Simulation summary

Q: What does DFT-r2SCAN give for orthorhombic VNi2 [Cmcm]?
A: The polycrystalline longitudinal elastic wave velocity v_l is 6.431 km s⁻¹, the transverse acoustic velocity v_T in polycrystalline form is 3.221 km s⁻¹ and the Debye characteristic temperature from elastic data is 480.6 K.

Q: What does DFT-HSE06 give for monoclinic ordered In0.2Al0.8P [Cm]?
A: The polycrystalline longitudinal elastic wave velocity v_l is 7.146 km s⁻¹, the transverse acoustic velocity v_T in polycrystalline form is 4.027 km s⁻¹ and the Debye characteristic temperature from elastic data is 480.2 K.

Q: What does DFT-HSE06 give for orthorhombic La6Al3ZnCd2 [Cmmm]?
A: The polycrystalline longitudinal elastic wave velocity v_l is 3.844 km s⁻¹, the transverse acoustic velocity v_T in polycrystalline form is 2.205 km s⁻¹ and the Debye characteristic temperature from elastic data is 238.5 K.

Task: estimate the DFT-PBEsol result for In2AlGa3N6 [P1].
Answer: polycrystalline longitudinal elastic wave velocity v_l 6.820 km s⁻¹, transverse acoustic velocity v_T in polycrystalline form 3.739 km s⁻¹ and Debye characteristic temperature from elastic data 535.9 K

Q: What does MACE-MPA-0 (machine-learned potential) give for BaSrTiNbO6 [F-43m]?
A: The polycrystalline longitudinal elastic wave velocity v_l is 7.000 km s⁻¹, the transverse acoustic velocity v_T in polycrystalline form is 3.940 km s⁻¹ and the Debye characteristic temperature from elastic data is 549.8 K.

Task: estimate the DFT-r2SCAN result for Ti4Pt4Sn3Si [P-43m].
Answer: polycrystalline longitudinal elastic wave velocity v_l 4.996 km s⁻¹, transverse acoustic velocity v_T in polycrystalline form 2.594 km s⁻¹ and Debye characteristic temperature from elastic data 323.7 K

Task: estimate the DFT (LDA) result for rock-salt tin selenide [Fm-3m].
Answer: polycrystalline longitudinal elastic wave velocity v_l 4.087 km s⁻¹, transverse acoustic velocity v_T in polycrystalline form 2.260 km s⁻¹ and Debye characteristic temperature from elastic data 254.4 K
Experimentally, SnSe (Pnma) has a transverse speed of sound of 1250 m/s (ultrasonic pulse echo). Experimentally, SnSe (orthorhombic Pnma) has a Debye temperature of 206 K (single crystal, calorimetric, heat capacity). Experimentally, SnSe (α, Pnma) has a longitudinal speed of sound of 2.717 km/s.

Q: What does DFT-r2SCAN give for orthorhombic ordered Ba0.5Sr0.5PdGe3 [Amm2]?
A: The polycrystalline longitudinal elastic wave velocity v_l is 4.306 km s⁻¹, the transverse acoustic velocity v_T in polycrystalline form is 2.324 km s⁻¹ and the Debye characteristic temperature from elastic data is 278.8 K.

Q: What does DFT-HSE06 give for orthorhombic GdPdZn2Al [Imm2]?
A: The polycrystalline longitudinal elastic wave velocity v_l is 3.987 km s⁻¹, the transverse acoustic velocity v_T in polycrystalline form is 1.797 km s⁻¹ and the Debye characteristic temperature from elastic data is 226.7 K.

Q: What does DFT-PBEsol give for monoclinic OsRuSe4 [P21/c]?
A: The polycrystalline longitudinal elastic wave velocity v_l is 5.719 km s⁻¹, the transverse acoustic velocity v_T in polycrystalline form is 3.354 km s⁻¹ and the Debye characteristic temperature from elastic data is 427.3 K.

Task: estimate the DFT-r2SCAN result for monoclinic ordered AlNb2Mo0.5W2.5 [Cm].
Answer: polycrystalline longitudinal elastic wave velocity v_l 5.090 km s⁻¹, transverse acoustic velocity v_T in polycrystalline form 2.371 km s⁻¹ and Debye characteristic temperature from elastic data 313.2 K

Q: What does DFT-r2SCAN give for V2MoN3 [R32]?
A: The polycrystalline longitudinal elastic wave velocity v_l is 9.802 km s⁻¹, the transverse acoustic velocity v_T in polycrystalline form is 5.910 km s⁻¹ and the Debye characteristic temperature from elastic data is 933.0 K.